Computed values

DFT (r2SCAN) run on FeNi4AsTe2 [Pc] finished: ΔH_f = -0.15 eV/atom
r2SCAN+rVV10 run on monoclinic VIr₂O₇ [No. 13] finished: ΔH_f = -1.44 eV/atom
DFT (r2SCAN) run on tetragonal Al₂Pt₂Ba [No. 139] finished: ΔH_f = -1.00 eV/atom
HSE06+D3 run on monoclinic Bi₂Ga₄O₁₀ [No. 14] finished: ΔH_f = -1.60 eV/atom
DFT (r2SCAN) run on orthorhombic BeSiN₂ [No. 26] finished: ΔH_f = -1.39 eV/atom
DFT (r2SCAN) run on hexagonal YSr₄CsAs₄ [No. 194] finished: ΔH_f = -1.04 eV/atom
r2SCAN+U run on orthorhombic NbGaCoO₆ [No. 30] finished: ΔH_f = -1.98 eV/atom
r2SCAN+rVV10 run on triclinic RuBiO₅ [No. 2] finished: ΔH_f = -0.98 eV/atom
DFT (r2SCAN) run on cubic Re₂TaSi [No. 225] finished: ΔH_f = -0.27 eV/atom
DFT (r2SCAN) run on orthorhombic GeMo₂N₄ [No. 38] finished: ΔH_f = -0.41 eV/atom
DFT (r2SCAN) run on trigonal Os₈Ta₁₂C₁₁ [No. 147] finished: ΔH_f = -0.49 eV/atom
r2SCAN+rVV10 run on tetragonal InTl₉Te₆ [No. 87] finished: ΔH_f = -0.37 eV/atom
HSE06+D3 run on tetragonal W₂TiO₇ [No. 119] finished: ΔH_f = -2.24 eV/atom
DFT (r2SCAN) run on Ba3RuO5 [Pnma] finished: ΔH_f = -2.32 eV/atom
DFT (r2SCAN) run on CuNbO2(CO3) [Pccn] finished: ΔH_f = -1.83 eV/atom
DFT (r2SCAN) run on orthorhombic Ni₂Ba₆O₉ [No. 47] finished: ΔH_f = -2.35 eV/atom
DFT (r2SCAN) run on Cu2MoO5 [C2/m] finished: ΔH_f = -1.40 eV/atom
DFT (r2SCAN) run on triclinic MoLi₂Te₃ [No. 2] finished: ΔH_f = -0.71 eV/atom
r2SCAN+rVV10 run on orthorhombic TaGa₂Te₅ [No. 38] finished: ΔH_f = -0.25 eV/atom
r2SCAN+rVV10 run on monoclinic NiCuYS₄ [No. 10] finished: ΔH_f = -1.07 eV/atom
DFT (r2SCAN) run on monoclinic Nb₂SiO₅ [No. 15] finished: ΔH_f = -2.69 eV/atom
DFT (r2SCAN) run on trigonal RuTi₂Si [No. 157] finished: ΔH_f = -0.79 eV/atom
DFT (r2SCAN) run on tetragonal Au₄Cu₂La [No. 138] finished: ΔH_f = -0.40 eV/atom
DFT (r2SCAN) run on Al2TiO5 [C2/c], no spin finished: ΔH_f = -3.26 eV/atom [measured: Al2TiO5 (rhomb, Cmcm): formation enthalpy -2607.1 kJ/mol (298 K)]
r2SCANh run on orthorhombic WBi₂O₆ [No. 29] finished: ΔH_f = -1.80 eV/atom [measured: formation enthalpy -1441 kJ/mol (oxide-melt solution calorimetry)]
DFT (r2SCAN) run on monoclinic NiB₈ [No. 12] finished: ΔH_f = 0.03 eV/atom
r2SCAN+rVV10 run on monoclinic Au₃RuP₃ [No. 11] finished: ΔH_f = -0.27 eV/atom
DFT (r2SCAN) run on trigonal AlFe₅H₄ [No. 164] finished: ΔH_f = 0.02 eV/atom
DFT (r2SCAN) run on monoclinic Al₂ZnSiN₄ [No. 7] finished: ΔH_f = -1.29 eV/atom
r2SCAN+rVV10 run on tetragonal AgCu₅P₂ [No. 123] finished: ΔH_f = 0.12 eV/atom
DFT (r2SCAN) run on tetragonal RuZrO₄ [No. 109] finished: ΔH_f = -2.35 eV/atom
r2SCAN+rVV10 run on triclinic WIr₂Te₆ [No. 2] finished: ΔH_f = -0.24 eV/atom